Calculated properties

Q: What does DFT (r2SCAN) give for TiTa4Si2Sb [#140]?
A: The mass per unit volume is 11.88 g/cm³, the E_hull (compound itself excluded from the hull) is 60 meV per atom, the cohesive energy per atom is 6.59 eV atom⁻¹ and the Fermi-level density of states is 0.42 per eV per atom.

Q: What does DFT (r2SCAN) give for Hf2NiRuSb2 [#122]?
A: The magnetic moment per atom is 0.00 Bohr magnetons per atom.

Experiment gives MoTe2 (P63/mmc) a volume of 24.96 Å³/atom (diffraction).
Task: estimate the optB86b-vdW result for 3R-molybdenum(IV) telluride [#160].
Answer: volume 25.5 Å3/atom

Task: estimate the the study of adsorption in BEEF-vdW (on RPBE's structures) result for Ge2Ru3O10(100) surface [#65] (slab: large).
Answer: σ_BEEF-vdW(ΔE_ads(O)) 0.14 eV, σ(E_ads) of OOH from the BEEF-vdW ensemble 0.32 eV and Bayesian error estimate (BEEF-vdW) for the difference in oxygen and OOH adsorption energies 0.29 eV

Q: What does DFT (PBEsol) give for Sr4MnO6 [#167]?
A: The site magnetic moment (max.) is 2.39 Bohr magnetons, the magnetic polarization J is 0.00 T and the lowest energy among non-FM spin configurations, referenced to FM is -5 meV per magnetic atom.

Q: What does r²SCAN+rVV10 give for Tl(IO3)(SeO4) [#2]?
A: The mass per unit volume is 5.92 g/cm³, the E_hull (compound itself excluded from the hull) is 15 meV per atom and the cohesive energy per atom is 3.24 eV atom⁻¹.

Task: estimate the DFT (r2SCAN) result for Cu11S9 [#160].
Answer: mass per unit volume 5.03 g/cm³, E_hull (compound itself excluded from the hull) 32 meV per atom, cohesive energy per atom 3.71 eV atom⁻¹ and Fermi-level density of states 0.36 per eV per atom

Task: estimate the DFT (r2SCAN) result for PbTiI6 [#164].
Answer: E_f -0.83 eV atom⁻¹